DFT results

We ran LAK on the (100) face of tetragonal hafnium dioxide (5.3 Å thick film) and found that its calculated band gap is 2.94 eV. When bulk HfO2 (monoclinic, P21/c) is measured, the band gap is 5.31 eV (powder, 300 K, diffuse reflectance).